Simulation summary

Within GGA-PBEsol, B₃PAsSb (space group Imm2) is found to have a lowest optical-branch frequency at the BZ center (negative for an imaginary mode) of 137.4 cm-1, an orientation-averaged phonon thermal conductivity at 300 K of 185.1 W/mK and an orientation-averaged phonon thermal conductivity at 300 K for isotopically pure material of 223.9 W/mK.
Within r²SCAN, SrCa₃S₄ (space group P4/mmm) ([110] axis strained uniaxially by +1.5%) is found to have a lattice constant a of 4.127 angstrom, a c-axis length of 11.54 angstrom, a density ρ of 2.840 g/cm^3, an average nearest-neighbor distance ⟨dNN⟩ of 2.839 angstrom, a shortest bond length from Ca to its first coordination sphere of 2.809 angstrom and a maximum distance from Ca to its first-shell neighbors of 2.943 angstrom.
Within PBE0, Ca6SeSTe4 (space group C2/m) (on the lattice of Sr6SeSTe4) is found to have a calculated VBM–CBM gap of 3.33 eV.
NiAl (space group C2/m) was studied in r²SCAN, where its smallest separation between any nickel atom and another atom equals 2.439 angstrom.
Within r2SCAN+D3(BJ), RaPdO₃ (space group P6₃mc) is found to have an orientationally averaged effective hole mass (harmonic average) of 1.775 m_e.
Within LDA, SrPdSb (space group P-6m2) is found to have a calculated VBM–CBM gap of 0.00 eV.
Within MACE-MPA-0 (machine-learned potential), Cu₂CdGeSe₃Te (space group Cm) is found to have an E_f of -0.31 eV/atom.
Ga₃BP₄ (space group R3m) ([0001] axis strained uniaxially by -1%) was studied in GGA-PBEsol, where its lowest optical-branch frequency at the BZ center (negative for an imaginary mode) equals 66.80 cm-1.
Within vdW-DF2, Mg₂La₂Au₂Si₃Ge (space group C2) is found to have a near-Fermi-level density of states (DOS, window half-width ≈ 0.2 eV) of 0.503 states/eV per atom.
Within PET-OMat-S (machine-learned potential), Sc2S3 (space group C2/m) (-1.5% uniaxial strain along [010]) is found to have an E_strained − E_unstrained of 1.579 meV per atom and a uniaxial normal stress (compression negative) of -1.603 GPa.
β-MoNi₄ was studied in GGA-PBEsol, where its near-Fermi-level density of states (DOS, window half-width ≈ 0.4 eV) equals 1.078 states/eV per atom.
HfSeH₂ (space group R3m) (in the HfSH₂ lattice) was studied in mBEEF, where its calculated VBM–CBM gap equals 0.68 eV.
As measured, Hf3N4 (I-43d) has a band gap of 1.8 eV (at an unstated temperature, by x-ray absorption and emission). cubic hafnium(IV) nitride was studied in HSE06, where its calculated direct gap Eg,dir equals 1.926 eV.
Ta₅W₂ (space group R-3m) was studied in PET-OMAD-S (machine-learned potential), where its E_f equals -0.05 eV/atom.
Within TM, Ga₂SiSe (space group I-42d) (remark: doubtful: the cell isn't fully relaxed) is found to have an average volume per atom of 22.9 Å³ per atom.
Experiment gives unstrained In2O3 (cubic, Ia-3) a band gap of 2.8 eV (direct). Within HSE06, In₂O₃ (indium(III) oxide) (space group Pbcn) (+1.5% (001) biaxial strain) is found to have a calculated direct gap Eg,dir of 2.408 eV.
TaGe₂ (tantalum digermanide) (space group P4/nmm) was studied in HSE06, where its near-Fermi-level density of states (DOS, window half-width ≈ 0.2 eV) equals 0.303 states/eV per atom.
In₃P₂As (space group P-3m1) ([0001] axis strained uniaxially by +1%) was studied in GGA-PBEsol, where its phonon-limited basal-plane resistivity at 300 K equals 30.52 μΩ·cm, its ρc (phonon-limited, 300 K) equals 30.71 μΩ·cm, its electron-phonon interaction constant lambda equals 0.909 and its mean free path le of conduction electrons at 300 K equals 3.896 nm.
Sr₂Mg₂SeS₃ (space group Pmm2) was studied in MS1, where its E_f equals -1.83 eV/atom.
VRh₃ (space group Pm-3m) ([111] axis strained uniaxially by +1.5%) was studied in HSE06, where its lowest optical-branch frequency at the BZ center (negative for an imaginary mode) equals 91.81 cm-1.
Within rSCAN, half-Heusler HfPtPb (space group F-43m) is found to have an electron band mass of 0.71 m_e.
Cu₂SiS₂Se (space group Imm2) was studied in PET-MAD-S 1.6 (machine-learned potential), where its K0 equals 76 GPa.
Within r2SCAN+rVV10, CuPtF₆ (space group R-3) is found to have a calculated VBM–CBM gap of 0.00 eV.
Within GFN1-xTB (tight binding), ZrS₃ (zirconium trisulfide) (space group P2₁/m) (remark: doubtful: it relaxed to a cell whose proportions differ from the given one's by over 8%) is found to have an average volume per atom of 18.9 Å³ per atom.